Computed values

orthorhombic Ba$_3$Cu$_2$O$_5$ (barium copper oxide) in Immm, #71 by HSE (remark: without scattering by spins) -> lattice contribution to the a-axis thermal conductivity at room temperature (HSE06 + BTE) 4.33 W m⁻¹ K⁻¹, HSE06-BTE κ$_l$ ∥ b at room temperature 5.32 W m⁻¹ K⁻¹, c-axis κ$_l$ at room temperature obtained by solving the BTE at the HSE06 level 3.74 W m⁻¹ K⁻¹, average isotopically pure lattice thermal conductivity at room temperature (BTE, HSE06) 4.48 W m⁻¹ K⁻¹, lattice thermal conductivity along the most conductive direction at room temperature from the Boltzmann transport equation with HSE06 5.32 W m⁻¹ K⁻¹
orthorhombic Cu$_3$InO$_6$ (copper indium oxide) in Cmmm, #65 by HSE (remark: without scattering by spins, k-mesh untested) -> lattice contribution to the a-axis thermal conductivity at room temperature (HSE06 + BTE) 13.08 W m⁻¹ K⁻¹, HSE06-BTE κ$_l$ ∥ b at room temperature 11.49 W m⁻¹ K⁻¹, c-axis κ$_l$ at room temperature obtained by solving the BTE at the HSE06 level 14.15 W m⁻¹ K⁻¹, average isotopically pure lattice thermal conductivity at room temperature (BTE, HSE06) 12.99 W m⁻¹ K⁻¹, lattice thermal conductivity along the most conductive direction at room temperature from the Boltzmann transport equation with HSE06 14.15 W m⁻¹ K⁻¹
Sc4Zr3O12 in P-1 by HSE -> lattice contribution to the a-axis thermal conductivity at room temperature (HSE06 + BTE) 3.24 W m⁻¹ K⁻¹, HSE06-BTE κ$_l$ ∥ b at room temperature 3.52 W m⁻¹ K⁻¹, c-axis κ$_l$ at room temperature obtained by solving the BTE at the HSE06 level 3.35 W m⁻¹ K⁻¹, cutoff MFP giving half of the total lattice thermal conductivity at room temperature by the BTE with the HSE06 hybrid functional 39.4 nm, average isotopically pure lattice thermal conductivity at room temperature (BTE, HSE06) 3.45 W m⁻¹ K⁻¹, τ$_{4ph}$⁻¹/τ$_{tot}$⁻¹ for heat-carrying phonons at room temperature (HSE06, Boltzmann equation) 15.0 %
trigonal Mg$_2$SiO$_4$ in P$\bar{3}$m1, #164 by HSE -> lattice contribution to the a-axis thermal conductivity at room temperature (HSE06 + BTE) 5.09 W m⁻¹ K⁻¹, HSE06-BTE κ$_l$ ∥ b at room temperature 5.09 W m⁻¹ K⁻¹, c-axis κ$_l$ at room temperature obtained by solving the BTE at the HSE06 level 12.83 W m⁻¹ K⁻¹, cutoff MFP giving half of the total lattice thermal conductivity at room temperature by the BTE with the HSE06 hybrid functional 15.3 nm, average isotopically pure lattice thermal conductivity at room temperature (BTE, HSE06) 7.83 W m⁻¹ K⁻¹, τ$_{4ph}$⁻¹/τ$_{tot}$⁻¹ for heat-carrying phonons at room temperature (HSE06, Boltzmann equation) 8.0 % [observed: Mg2SiO4 (forsterite, Pnma): thermal conductivity 5.06 W/(m K) (293 K), thermal conductivity 5.15 W/(m K) (295 K)]
Pd2Ga2O7 in C2/m by HSE -> lattice contribution to the a-axis thermal conductivity at room temperature (HSE06 + BTE) 7.06 W m⁻¹ K⁻¹, HSE06-BTE κ$_l$ ∥ b at room temperature 30.83 W m⁻¹ K⁻¹, c-axis κ$_l$ at room temperature obtained by solving the BTE at the HSE06 level 6.97 W m⁻¹ K⁻¹, cutoff MFP giving half of the total lattice thermal conductivity at room temperature by the BTE with the HSE06 hybrid functional 55.2 nm, average isotopically pure lattice thermal conductivity at room temperature (BTE, HSE06) 14.80 W m⁻¹ K⁻¹, τ$_{4ph}$⁻¹/τ$_{tot}$⁻¹ for heat-carrying phonons at room temperature (HSE06, Boltzmann equation) 4.1 %
InWO4 in Cmmm by HSE (remark: without scattering by spins) -> lattice contribution to the a-axis thermal conductivity at room temperature (HSE06 + BTE) 20.06 W m⁻¹ K⁻¹, HSE06-BTE κ$_l$ ∥ b at room temperature 14.77 W m⁻¹ K⁻¹, c-axis κ$_l$ at room temperature obtained by solving the BTE at the HSE06 level 36.11 W m⁻¹ K⁻¹, average isotopically pure lattice thermal conductivity at room temperature (BTE, HSE06) 23.76 W m⁻¹ K⁻¹, lattice thermal conductivity along the most conductive direction at room temperature from the Boltzmann transport equation with HSE06 36.11 W m⁻¹ K⁻¹
InGa3N4 in Cm by HSE -> lattice contribution to the a-axis thermal conductivity at room temperature (HSE06 + BTE) 74.63 W m⁻¹ K⁻¹, HSE06-BTE κ$_l$ ∥ b at room temperature 99.20 W m⁻¹ K⁻¹, c-axis κ$_l$ at room temperature obtained by solving the BTE at the HSE06 level 80.99 W m⁻¹ K⁻¹, cutoff MFP giving half of the total lattice thermal conductivity at room temperature by the BTE with the HSE06 hybrid functional 345.8 nm, average isotopically pure lattice thermal conductivity at room temperature (BTE, HSE06) 91.63 W m⁻¹ K⁻¹, τ$_{4ph}$⁻¹/τ$_{tot}$⁻¹ for heat-carrying phonons at room temperature (HSE06, Boltzmann equation) 4.0 % [observed: In0.25Ga0.75N (alloy, P63mc): thermal conductivity 2.8 W/(m K) (film, 608 nm, 295 K, time-domain thermoreflectance)]
monoclinic BaLa$_4$Si$_3$O$_{13}$ in P2$_1$/m, #11 by HSE -> lattice contribution to the a-axis thermal conductivity at room temperature (HSE06 + BTE) 1.45 W m⁻¹ K⁻¹, HSE06-BTE κ$_l$ ∥ b at room temperature 1.61 W m⁻¹ K⁻¹, c-axis κ$_l$ at room temperature obtained by solving the BTE at the HSE06 level 1.56 W m⁻¹ K⁻¹, cutoff MFP giving half of the total lattice thermal conductivity at room temperature by the BTE with the HSE06 hybrid functional 18.4 nm, average isotopically pure lattice thermal conductivity at room temperature (BTE, HSE06) 1.52 W m⁻¹ K⁻¹, τ$_{4ph}$⁻¹/τ$_{tot}$⁻¹ for heat-carrying phonons at room temperature (HSE06, Boltzmann equation) 17.2 %
tetragonal TlCu$_3$O$_2$ (thallium copper oxide) in I4/mmm, #139 by HSE -> lattice contribution to the a-axis thermal conductivity at room temperature (HSE06 + BTE) 0.58 W m⁻¹ K⁻¹, HSE06-BTE κ$_l$ ∥ b at room temperature 0.58 W m⁻¹ K⁻¹, c-axis κ$_l$ at room temperature obtained by solving the BTE at the HSE06 level 0.32 W m⁻¹ K⁻¹, cutoff MFP giving half of the total lattice thermal conductivity at room temperature by the BTE with the HSE06 hybrid functional 4.0 nm, average isotopically pure lattice thermal conductivity at room temperature (BTE, HSE06) 0.50 W m⁻¹ K⁻¹, τ$_{4ph}$⁻¹/τ$_{tot}$⁻¹ for heat-carrying phonons at room temperature (HSE06, Boltzmann equation) 23.0 %
cotunnite HfO2 in Pnma by HSE -> lattice contribution to the a-axis thermal conductivity at room temperature (HSE06 + BTE) 7.26 W m⁻¹ K⁻¹, HSE06-BTE κ$_l$ ∥ b at room temperature 8.17 W m⁻¹ K⁻¹, c-axis κ$_l$ at room temperature obtained by solving the BTE at the HSE06 level 5.70 W m⁻¹ K⁻¹, cutoff MFP giving half of the total lattice thermal conductivity at room temperature by the BTE with the HSE06 hybrid functional 9.6 nm, average isotopically pure lattice thermal conductivity at room temperature (BTE, HSE06) 7.07 W m⁻¹ K⁻¹, τ$_{4ph}$⁻¹/τ$_{tot}$⁻¹ for heat-carrying phonons at room temperature (HSE06, Boltzmann equation) 10.1 % [observed: HfO2 (phase not stated): thermal conductivity 1.14 W/(m K) (298 to 698 K)]